DFT results

ordered Sn₀.₅Ge₀.₅O₂ (space group P2₁/c) | rigid-ion Morse (force field) | volume 10.0 Å³ per atom
rock-salt ZrN (space group Fm-3m), (110) surface, 9.7 Å film | DFT (PBE) | work function 2.77 eV [experimental value: ZrN (Fm-3m): work function = 3.9 eV]
In2Ga4Al6As3P9 (space group P1) | GFN1-xTB (tight binding) | transverse speed of sound in a polycrystal 2.914 km/s | elastic Debye temperature 343.3 K
AlGa₄PN₄ (space group Imm2) | SevenNet-0 (machine-learned potential) | shear modulus (Hill average) 53.10 GPa | Young's modulus (Hill average) 138.1 GPa | highest zone-centre vibration of the computed cell 543.9 cm⁻¹ | energy of mixing from Ga4AlP5 and Ga4AlN5 in the Imm2 structure 279.8 meV/atom
TiGeSi₂O₈ (space group Immm), neutral silicon vacancy defect, supercell size: 36 atoms, reference: pure elements | DFT (PBEsol) | defect formation energy 13.94 eV
CsK3Br4 (space group Im-3m) | SevenNet-l3i5 (machine-learned potential) | energy of formation -1.78 eV per atom
W2MoSi6 (space group C222), (001) surface, 13.2 Å film | DFT (PBE) | work function 4.24 eV
Zr₂TiN₃ (space group P3̄m1), (101̄0) facet, slab thickness = 5.5 Å | DFT (PBE) | mean distance to the nearest neighbour 2.042 Å | distance between the film's outermost nuclei 4.212 Å | shortest distance between two atoms 1.931 Å
NbNO (space group I41md), (100) surface, 3.9 Å film | DFT (PBEsol) | mean distance to the nearest neighbour 1.924 Å | distance between the film's outermost nuclei 3.557 Å | shortest distance between two atoms 1.846 Å
AlCuTi₂ (space group Cmmm), neutral copper vacancy defect, supercell size: 32 atoms, reference: pure elements | vdW-DF2 (remark: doubtful: it includes the strain energy of another functional's geometry) | defect formation energy 1.71 eV
ordered Hf₀.₅Ti₀.₅N (space group Pmmn) | r2SCAN meta-GGA | density of states within about 0.4 eV of the Fermi level 0.342 states/eV per atom
TaSSe (space group P3m1), I substituting for Se (site 4 of 4), 1 in 12 | PET-OMAD-S (machine-learned potential) (remark: doubtful: it includes the strain energy of another functional's geometry) | substitution energy 0.32 eV
Sn2CGe (space group Pmn21), (100) surface, 7.8 Å film | r2SCAN meta-GGA | ionization potential 4.58 eV
thortveitite-type Sc₂Si₂O₇, (110) facet, slab thickness = 10.1 Å | DFT-LDA | surface energy 1.16 J/m²
cubic perovskite BaLiH₃ | DFT (PBEsol) | volume 12.3 Å³ per atom
GeP (space group C2/m), two-dimensional (2D) nanosheet, 2 ML | PBE+D3(BJ) | electron affinity 4.21 eV
Ag2NiSn (space group Pmn21) | PET-OMat-S (machine-learned potential) | shear modulus (Hill average) 19.18 GPa | Young's modulus (Hill average) 54.00 GPa | Poisson's ratio (Hill average) 0.408 | longitudinal speed of sound in a polycrystal 3.584 km/s | transverse speed of sound in a polycrystal 1.413 km/s | elastic Debye temperature 185.5 K
PdPtSi₂ (space group Pmc2₁) | MACE-MPA-0 (machine-learned potential) | bulk modulus 166 GPa
WTaSSe₃ (space group P3m1), neutral selenium vacancy defect (site 1 of 3), 24-atom host supercell | MS2 (remark: doubtful) | density of states within about 0.4 eV of the Fermi level 0.328 states/eV per atom
In4Si3GeO14 (space group R-3m) | SevenNet-0+D3(BJ) (machine-learned potential) (remark: doubtful: the cell and its end members may not have kept one structure) | energy of mixing from In2Ge2O7 and In2Si2O7 in the Fd-3m structure -1.650 meV/atom
K2Sb2Al2O7 (space group P-3m1), Si substituting for Sb, 1 in 4 | r2SCAN meta-GGA | lattice constant a 5.600 Å | lattice constant c 8.080 Å | mean distance from the doped site to its 3 nearest neighbours 1.651 Å | change in volume per atom -1.494 %
Ge3Si3N8 (space group Imm2), C substituting for N (site 4 of 4), 1 in 16 | DFT (PBEsol) (remark: doubtful) | net spin moment of the cell 0.496 μB | largest spin moment on one atom 0.121 μB
Mn₂LaGe₂ (space group I4/mmm), (101) facet, slab thickness = 7.5 Å | DFT (PBE) | net moment 1.00 μB per atom
SnGeN2 (space group Ima2), (010) surface, 11.5 Å film | HSE06@PBE | theoretical band gap 1.21 eV
RuPd2Bi3 (space group R-3c) | PET-OMat-S (machine-learned potential) | energy of formation -0.06 eV per atom
HgMg₂ (space group Pnma) | r2SCAN+rVV10 | density of states within about 0.4 eV of the Fermi level 0.304 states/eV per atom
gray tin (Sn) | MACE-MPA-0 (machine-learned potential) | volume 35.8 Å³ per atom [experimental value: volume = 34.19 Å³/atom (diffraction)]
MoCrTaC₃ (space group P3m1), vanadium incorporated on the tantalum sublattice, doped with 25% vanadium and biaxially strained by +1% in the (0001) plane | RPBE | density of states within about 0.4 eV of the Fermi level 0.487 states/eV per atom | spin polarisation near the Fermi level 10.11 % | net spin moment of the cell 6.441 μB | largest spin moment on one atom 1.859 μB
2H-Ag, (101̄0) facet, slab thickness = 7.4 Å | EAM (force field) | surface energy 0.66 J/m² [experimental value: Ag (Fm-3m): mean surface energy = 1.14 J/m² (crystal-vapour)]
MoAsI (space group R3m), sheet, 2 layers | PBE+D3(BJ) | density of states within about 0.2 eV of the Fermi level 0.585 states/eV per atom
PdPtTe2 (space group R3m) | revPBE | density of states within about 0.2 eV of the Fermi level 0.491 states/eV per atom | mean Fermi velocity 7.971 10⁵ m/s
InGa3N4 (space group Cm), (010) surface, 8.2 Å film | DFT (PBEsol) | surface energy 1.62 J/m²